{"formula": "hexagonal germanium(IV) oxide", "xc": "HSE06@PBE", "calculated energy gap [eV]": 5.5, "experimental value": "band gap = 6.6 eV (hexagonal, quartz type)"}
{"formula": "Sn2Pt2S7Se", "sg": "Cm", "case": "sheet, 1 layer", "xc": "PBE+D3(BJ)", "effective mass of electrons [m_0]": 0.59}
{"formula": "InAlNSb", "sg": "R3m", "xc": "GGA-PBE", "a-axis lattice constant [angstrom]": 3.937, "unit cell dimension c [angstrom]": 19.91, "D_calc [g/cm³]": 5.174, "average nearest-neighbor distance [angstrom]": 2.175, "shortest interatomic contact [angstrom]": 1.866}
{"formula": "(010)-oriented ordered GaP0.25As0.75 surface", "sg": "No. 8", "case": "6.0 Å thick", "xc": "DFT-LDA", "calculated energy gap [eV]": 0.4, "experimental value": "GaP0.25As0.75 (alloy, F-43m): band gap = 1.72 eV (film, photoluminescence)"}
{"formula": "Al5InN6", "sg": "C2/m", "xc": "r2SCAN meta-GGA", "average distance between Al and its 6 nearest neighbours [angstrom]": 2.071}
{"formula": "α-SnO", "sg": "P4/nmm", "case": "neutral O vacancy, 32-atom cell, O-rich", "xc": "SevenNet-l3i5 (machine-learned potential)", "remark": "doubtful: it includes the strain energy of another functional's geometry", "formation energy [eV]": 3.5}
{"formula": "Na2BaSi4", "sg": "No. 46", "case": "point defect Mg_Na (13-fold site), 1 of 8 replaced", "xc": "GGA-PBE", "calculated largest energy gap near the Fermi level [eV]": 0.203, "calculated energy gap between occupied and unoccupied states [eV]": 0.000}
{"formula": "HfTiO4", "sg": "P21/m", "case": "(010) surface, 5.8 Å film", "xc": "HSE06 hybrid DFT", "calculated energy gap [eV]": 5.9, "experimental value": "HfTiO4 (orthorhombic, Pbcn): optical gap = 3.42 eV (film, as deposited, indirect allowed transition, XPS Hf:Ti 0.48:0.52, optical absorption)"}
{"formula": "WMoTe4", "sg": "Pmmn", "case": "sheet, 1 layer", "xc": "HSE06@PBE", "calculated smallest valence-to-conduction band gap at the same k-point [eV]": 1.603}
{"formula": "(110)-oriented NaSi2N3 surface", "sg": "No. 36", "case": "9.5 Å thick", "xc": "HSE06@PBE", "valence band maximum below the vacuum level [eV]": 5.4}
{"formula": "thenardite (Na2SO4)", "sg": "Fddd", "xc": "DFT-LDA", "E_form [eV/atom]": -2.1, "experimental value": "formation enthalpy = -1384.5 kJ/mol (298 K)"}
{"formula": "Y2Sc3AlN6", "sg": "C2/m", "case": "(010) surface, 14.6 Å film", "xc": "B3LYP", "electron affinity (EA) [eV]": 1.6}